Calculated properties

r2SCAN+U run on MnO2 [Cmmm] finished: V/N = 9.7 Å3/atom [lab value: MnO2 (P42/mnm): volume = 9.25 Å³/atom (diffraction)]
r2SCAN+U run on hexagonal VO (vanadium monoxide) [#187] finished: computed smallest direct gap = 2.15 eV
HSEsol run on hexagonal LiBaBr3 [#176] finished: heat of formation = -2.12 eV atom⁻¹
PBE run on orthorhombic BaTe2O6 [#63] finished: magnetic moment per atom = 0.00 μB per atom
r²SCAN run on trigonal PaRhP [#164] (remark: the magnetic order is undecided) finished: site magnetic moment (max.) = 0.36 μ_B, saturation magnetisation μ_0M_s = 0.08 T, magnitude of the spin polarization at the Fermi level = 3 %, E(lowest non-FM order) − E(FM) = 2 meV per magnetic atom
r2SCAN+rVV10 run on rhombohedral Li5Pd6In5 [#166] finished: heat of formation = -0.57 eV atom⁻¹
r2SCAN+U run on monoclinic CaCoO3 [#14] (remark: the magnetic order is undecided) finished: site magnetic moment (max.) = 2.37 μ_B, saturation magnetisation μ_0M_s = 0.65 T, E(lowest non-FM order) − E(FM) = 0.0 meV per magnetic atom
r²SCAN run on rhombohedral YNb3N4 [#166] finished: heat of formation = -1.33 eV atom⁻¹
derived from the RPA on formation and cohesion (on PBEsol's orbitals) run on hexagonal LiGaSi [#186] finished: RPA-calculated energy of formation per atom of lithium = -0.69 eV
r²SCAN run on tetragonal Pd2InBi [#123] finished: V/N = 19.5 Å3/atom
r²SCAN run on trigonal Zr2N [#164] finished: heat of formation = -1.34 eV atom⁻¹
PBE run on orthorhombic MgNb2B5 [#63] finished: bulk modulus = 231 GPa